First-principles data

triclinic Mo2BaO6 [P-1] / r²SCAN / largest atomic moment: 0.23 μB / magnetisation: 0.00 T / size of the spin polarisation at Fermi level: 0.00 % / lead of parallel spins over the best other order: -7 meV per magnetic atom
orthorhombic Fe5N [Pmma] / r²SCAN / largest atomic moment: 3.12 μB / magnetisation: 2.37 T / size of the spin polarisation at Fermi level: 49 % / lead of parallel spins over the best other order: 16 meV per magnetic atom
tetragonal MnBa2O4 [I4/mmm] / r²SCAN+U / largest atomic moment: 2.62 μB / magnetisation: 0.00 T / lead of parallel spins over the best other order: -27 meV per magnetic atom
cubic perovskite CoSrO3 [Pm-3m] / r²SCAN / largest atomic moment: 2.28 μB / magnetisation: 0.64 T / size of the spin polarisation at Fermi level: 62 % / lead of parallel spins over the best other order: 34.8 meV per magnetic atom [experimental value: ordered moment = 2.1 μB (cubic perovskite, polycrystal, for Co, electrochemical synthesis), saturation moment per atom = 0.5 μB (cubic perovskite)]
TiMn3RuP4 [P21/m] / r²SCAN+rVV10 / largest atomic moment: 3.51 μB / magnetisation: 0.32 T / size of the spin polarisation at Fermi level: 39 % / lead of parallel spins over the best other order: -76.7 meV per magnetic atom
monoclinic NbHf2O6 [P21/c] / r²SCAN / largest atomic moment: 0.34 μB / magnetisation: 0.00 T
Pt3AgO [P2/m] / r²SCAN (remark: the magnetic order is undecided) / largest atomic moment: 0.41 μB / magnetisation: 0.07 T / size of the spin polarisation at Fermi level: 10 % / lead of parallel spins over the best other order: 0.0 meV per magnetic atom
tetragonal YCa2P [P4/nmm] / r²SCAN / largest atomic moment: 0.05 μB / magnetisation: 0.04 T / size of the spin polarisation at Fermi level: 15 %
monoclinic TaAl2ZnS6 [Cm] / r²SCAN+rVV10 / largest atomic moment: 0.13 μB / magnetisation: 0.00 T / size of the spin polarisation at Fermi level: 39 % / lead of parallel spins over the best other order: 8 meV per magnetic atom
tetragonal SnCo8 [I4/mmm] / GGA-PBEsol / largest atomic moment: 1.46 μB / magnetisation: 1.28 T / size of the spin polarisation at Fermi level: 59 % / lead of parallel spins over the best other order: 81 meV per magnetic atom
Co2Ni3In [P3m1] / r²SCAN (remark: the magnetic order is undecided) / largest atomic moment: 2.15 μB / magnetisation: 0.00 T / size of the spin polarisation at Fermi level: 0.00 % / lead of parallel spins over the best other order: -1 meV per magnetic atom
V2CuSn [P4/mmm] / r²SCAN / largest atomic moment: 1.30 μB / magnetisation: 0.00 T / size of the spin polarisation at Fermi level: 0.00 %
monoclinic Ga3Fe5O12 [Cm] / r²SCAN+U (remark: the magnetic order is undecided) / largest atomic moment: 4.00 μB / magnetisation: 0.00 T / lead of parallel spins over the best other order: -186 meV per magnetic atom
GaRuNbO6 [P42nm] / r²SCAN / largest atomic moment: 1.11 μB / magnetisation: 0.00 T / lead of parallel spins over the best other order: -15 meV per magnetic atom
NbCo3P2 [Pmmn] / GGA-PBEsol (remark: the magnetic order is undecided) / largest atomic moment: 0.88 μB / magnetisation: 0.18 T / size of the spin polarisation at Fermi level: 9 % / lead of parallel spins over the best other order: 3 meV per magnetic atom
orthorhombic Mn2AgTlCs4Cl12 [Cmmm] / HSE (remark: the magnetic order is undecided) / largest atomic moment: 4.13 μB / magnetisation: 0.15 T / lead of parallel spins over the best other order: 28 meV per magnetic atom
Ni2Sc2Te5 [C2/m] / r²SCAN+rVV10 / largest atomic moment: 0.59 μB / magnetisation: 0.00 T / size of the spin polarisation at Fermi level: 0.00 % / lead of parallel spins over the best other order: -23 meV per magnetic atom
Ba5NiO2 [I4/mmm] / r²SCAN (remark: the magnetic order is undecided) / largest atomic moment: 0.18 μB / magnetisation: 0.02 T / size of the spin polarisation at Fermi level: 3 %
hexagonal Mn2Nb [P63/mmc] / r²SCAN+rVV10 / largest atomic moment: 2.91 μB / magnetisation: 0.00 T / size of the spin polarisation at Fermi level: 0.00 %
monoclinic WVCoN4 [P2/m] / r²SCAN / largest atomic moment: 2.31 μB / magnetisation: 0.00 T / size of the spin polarisation at Fermi level: 0.00 % / lead of parallel spins over the best other order: -43.3 meV per magnetic atom
tetragonal CuPd5Ni4 [P4/mmm] / DFT-LDA (remark: the magnetic order is undecided) / largest atomic moment: 0.75 μB / magnetisation: 0.34 T / size of the spin polarisation at Fermi level: 57 % / lead of parallel spins over the best other order: 1 meV per magnetic atom
Mn2SiO6 [Pnnm] / r²SCAN+U / largest atomic moment: 2.50 μB / magnetisation: 0.00 T / lead of parallel spins over the best other order: -17.8 meV per magnetic atom
Mg2CoSe3 [Pmn21] / r²SCAN+rVV10 / largest atomic moment: 2.22 μB / magnetisation: 0.00 T / lead of parallel spins over the best other order: -195 meV per magnetic atom
trigonal V4Nb2O9 [P-3c1] / r²SCAN / largest atomic moment: 1.94 μB / magnetisation: 0.00 T / lead of parallel spins over the best other order: -158.3 meV per magnetic atom
orthorhombic MnLiSe2 [Pbcn] / r²SCAN / largest atomic moment: 3.97 μB / magnetisation: 0.63 T / size of the spin polarisation at Fermi level: 100 % / lead of parallel spins over the best other order: 64 meV per magnetic atom
monoclinic PdFeBi2O6 [Pc] / r²SCAN+U+rVV10 / largest atomic moment: 3.88 μB / magnetisation: 0.00 T / size of the spin polarisation at Fermi level: 0.00 % / lead of parallel spins over the best other order: -125 meV per magnetic atom
tetragonal Fe2LaGe2 [I4/mmm] / r²SCAN / largest atomic moment: 2.86 μB / magnetisation: 0.69 T / size of the spin polarisation at Fermi level: 41 % / lead of parallel spins over the best other order: 12 meV per magnetic atom
rhombohedral NbKTe2 [R-3m] / r²SCAN (remark: the magnetic order is undecided) / largest atomic moment: 1.32 μB / magnetisation: 0.00 T / size of the spin polarisation at Fermi level: 0.00 %
monoclinic RuTi2O7 [P21/c] / r²SCAN+rVV10 / largest atomic moment: 0.97 μB / magnetisation: 0.00 T / size of the spin polarisation at Fermi level: 0.00 % / lead of parallel spins over the best other order: -145 meV per magnetic atom
cubic V3P2O8 [P4332] / r²SCAN+U / largest atomic moment: 2.19 μB / magnetisation: 0.00 T / lead of parallel spins over the best other order: -199 meV per magnetic atom
monoclinic RuScAg2O5 [P2/c] / r²SCAN / largest atomic moment: 1.47 μB / magnetisation: 0.00 T
TiMn2GaC2 [P63/mmc] / r²SCAN / largest atomic moment: 2.25 μB / magnetisation: 0.00 T / size of the spin polarisation at Fermi level: 0.00 % / lead of parallel spins over the best other order: -34 meV per magnetic atom